Task: estimate the SevenNet-l3i5 (machine-learned potential) result for WMo2 (Fmmm).
Answer: cell volume per atom 16 Å3/atom

Q: What does MACE-MPA-0 (machine-learned potential) give for ordered Hf0.5Zr0.5O2 (Pc)?
A: The cell volume per atom is 12 Å3/atom.

Q: What does r2SCAN+D3(BJ) give for Hf2ZrSTe3Se2 (Cm)?
A: The cell volume per atom is 28 Å3/atom.

Q: What does PET-OMAD-S (machine-learned potential) give for the sodium silver niobium telluride NaAg2NbTe4 (Fmm2)?
A: The cell volume per atom is 33 Å3/atom.

Q: What does PET-MAD-S 1.6 (machine-learned potential) give for Pb5S3Se2 (Immm)?
A: The cell volume per atom is 28 Å3/atom.

Task: estimate the PBE result for HfMoP2 (Imm2).
Answer: cell volume per atom 16 Å3/atom

Task: estimate the PET-OMat-S (machine-learned potential) result for BPC2 (P2221).
Answer: cell volume per atom 8 Å3/atom

Q: What does MACE-MPA-0 (machine-learned potential) give for NiAgCu2 intermetallic (P4mm)?
A: The cell volume per atom is 13 Å3/atom.

Q: What does LDA give for CsBa (Pm-3m)?
A: The cell volume per atom is 68 Å3/atom.

Q: What does r2SCAN give for WC-type tantalum(IV) carbide?
A: The cell volume per atom is 11 Å3/atom.
Experiment gives TaC (Fm-3m) a volume of 11.04 Å³/atom (diffraction).

Q: What does LDA give for ScGeBiTe4 (R3m)?
A: The cell volume per atom is 29 Å3/atom.

Q: What does PET-OMat-S (machine-learned potential) give for ordered Cd0.25Hg0.75Se (P-43m)?
A: The cell volume per atom is 31 Å3/atom.

Task: estimate the MACE-MPA-0 (machine-learned potential) result for NaLiSr6Ir2O12 (R32).
Answer: cell volume per atom 14 Å3/atom

Q: What does PBE give for dimagnesium plumbide (Fm-3m)?
A: The cell volume per atom is 28 Å3/atom.
In the lab, it shows a volume of 26.62 Å³/atom (diffraction).

Q: What does PET-OMat-S (machine-learned potential) give for Co4AlFe3 intermetallic (Im-3m)?
A: The cell volume per atom is 12 Å3/atom.

Task: estimate the r2SCAN result for In2Ga3AsN4 (P1).
Answer: cell volume per atom 15 Å3/atom

Task: estimate the PET-OMat-S (machine-learned potential) result for RuPdNiSi6 (I4mm).
Answer: cell volume per atom 15 Å3/atom

Q: What does PBE give for TaNb3 (Fm-3m)?
A: The cell volume per atom is 18 Å3/atom.

Q: What does PET-MAD-S 1.6+D3(BJ) (machine-learned potential) give for SnSi4C5 (Cm)?
A: The cell volume per atom is 11 Å3/atom.

Q: What does PBE give for SnSi5 (Amm2)?
A: The cell volume per atom is 23 Å3/atom.

Q: What does PBEsol give for the cesium potassium sulfide CsKS3 (Cmc21)?
A: The cell volume per atom is 30 Å3/atom.

Task: estimate the PBE result for the hafnium zirconium titanium oxide HfZrTi2O8 (C222).
Answer: cell volume per atom 13 Å3/atom

Task: estimate the PBE result for the strontium niobium titanium oxide Sr2NbTiO6 (P4/mmm).
Answer: cell volume per atom 13 Å3/atom

Task: estimate the SevenNet-0 (machine-learned potential) result for ordered Mg0.25Zn0.75S (Pmn21).
Answer: cell volume per atom 21 Å3/atom

Q: What does LDA give for Al4SnSiO10 (Amm2)?
A: The cell volume per atom is 10 Å3/atom.

Task: estimate the MACE-MPA-0 (machine-learned potential) result for BaSrZrSnO6 (F-43m).
Answer: cell volume per atom 15 Å3/atom

Q: What does r2SCAN give for GaAl2Sb2As (Imm2)?
A: The cell volume per atom is 27 Å3/atom.

Task: estimate the PBEsol result for cubic calcium titanium trioxide.
Answer: cell volume per atom 11 Å3/atom
Experimentally, CaTiO3 (Pnma) has a volume of 11.18 Å³/atom (diffraction).

Task: estimate the SevenNet-0 (machine-learned potential) result for ordered W0.5Mo0.5N (P3m1).
Answer: cell volume per atom 12 Å3/atom

Q: What does PBE+U give for the strontium titanium tin oxide Sr2TiSnO6 (Fm-3m)?
A: The cell volume per atom is 13 Å3/atom.

Task: estimate the PBEsol result for ordered Sn0.125Si0.375Ge0.5 (I-42m).
Answer: cell volume per atom 23 Å3/atom

Task: estimate the PET-OMAD-S+D3(BJ) (machine-learned potential) result for the yttrium aluminum indium nitride Y2Al5InN8 (R-3m).
Answer: cell volume per atom 10 Å3/atom